[PET-OMat-S (machine-learned potential)] titanium cobalt silicide (TiCoSi) [P-62m]: volume = 13.0 Å³/atom
[rigid-ion Morse (force field)] forsterite (magnesium orthosilicate), pressurized to 2.5 GPa: volume = 10.4 Å³/atom; vs observed: Mg2SiO4 (Pnma) at ambient pressure: volume 10.37 Å³/atom (diffraction)
[PBE] strontium hafnium titanium oxide (Sr3HfTi2O9) [P4/mmm], (001) in-plane biaxial strain of +2%, no out-of-plane cell relaxation: energy relative to the unstrained cell = 11.90 meV/atom, mean in-plane stress, positive in tension = 7.187 GPa
[PET-OMAD-S (machine-learned potential)] HInO2 [Pmn21]: bulk modulus = 130 GPa
[MACE-MPA-0 (machine-learned potential)] cobalt disulfide [Pa-3], pressurized to 1.5 GPa: volume = 13.4 Å³/atom; vs observed: CoS2 (Pa-3) at ambient pressure: volume 14.16 Å³/atom (295 K, diffraction)
[PET-OMat-S (machine-learned potential)] iron palladium [R-3m], (10-10) in-plane biaxial strain of -3%: energy relative to the unstrained cell = 22.01 meV/atom, mean in-plane stress, positive in tension = -8.867 GPa
[SevenNet-0+D3(BJ) (machine-learned potential)] tetragonal barium titanate (remark: without LO-TO splitting): highest zone-center phonon frequency = 548 cm-1; vs observed: highest zone-centre phonon 515 cm⁻¹ (single crystal, Raman)
[optB86b-vdW] Hg-Pb compound HgPb2 [I4/mcm]: density of states within about 0.2 eV of the Fermi level = 0.481 states/eV per atom
[PBEsol] K2PtH4 [I4/mmm], -2.4% uniaxial strain along [100]: computed band gap = 2.57 eV
[MACE-MPA-0 (machine-learned potential)] Ni4GeSi3 [R3]: shear modulus (Hill average) = 55.21 GPa, Young's modulus (Hill average) = 149.8 GPa, elastic constant C11 = 264.8 GPa, elastic constant C12 = 131.6 GPa, elastic constant C13 = 137.2 GPa, elastic constant C33 = 230.1 GPa
[PBE] SnSiO4 [P21], on the lattice of GeSiO4: mean distance to the nearest neighbour = 1.743 Å, mean distance from the Sn site to its 4 nearest neighbours = 1.966 Å
[PET-OMat-S (machine-learned potential)] Re-V-Pt compound Re3V3Pt2 [P-6m2]: formation energy = -0.24 eV/atom
[PBE] In2ZnGeO6 [R-3]: formation energy = -1.47 eV/atom
[AM05] iron platinum phosphide (FePtP) [P-62m] (remark: doubtful: it includes the strain energy of another functional's geometry): formation energy = -0.20 eV/atom
[PBE] SiGe5N8 [R-3m]: computed smallest direct gap = 1.782 eV
[GLLB-SC] SnGeN2 [Ima2]: mean electron effective mass = 0.29 m_e
[PBEsol] Ti2TaMoSi4 [Pmm2]: density of states within about 0.2 eV of the Fermi level = 0.450 states/eV per atom
[PBE] L12 hafnium trialuminide (remark: doubtful): mean Fermi velocity = 7.571 10⁵ m/s
[PBE] Ba3SrZr2O8 [Amm2], +3% uniaxial strain along [001]: energy relative to the unstrained cell = 6.753 meV/atom, uniaxial stress, positive in tension = 3.968 GPa
[PBE] FeSi-type cobalt monosilicide, (111) in-plane biaxial strain of +1.6%: energy relative to the unstrained cell = 7.188 meV/atom, mean in-plane stress, positive in tension = 6.272 GPa
[r2SCAN] La-123 (La-123): longest distance from La to its first shell of neighbours = 2.516 Å
[LDA] Ag [Fm-3m]: elastic constant C44 = 60.39 GPa; vs observed: C44 46 GPa (fcc, single crystal)
[PBE] orthorhombic iridium monosilicide, under +6.75% shear between [100] and [010]: lowest optical phonon at the zone centre (negative if imaginary) = 77.73 cm⁻¹
[PBEsol] Ti-Ag compound Ti2Ag [I4/mmm]: volume = 16.5 Å³/atom